Computed values

- Sr2NCl (R-3m), -3% biaxial strain parallel to (0001): PBE volume 22.6 Å³ per atom; vs measured: unstrained Sr2NCl (R-3m): volume 22.81 Å³/atom (diffraction)
- TaW2ReSe8 (Pmm2), +1.6% strain applied along the [001] axis: PBE+D3(BJ) volume 20.0 Å³ per atom
- Sr2ZrRuO6 (C2/m), +2% strain applied along the [100] axis: MACE-MPA-0 (machine-learned potential) volume 13.6 Å³ per atom
- LaIn3 (Pm-3m): CHGNet 0.3.0 (machine-learned potential) volume 27.5 Å³ per atom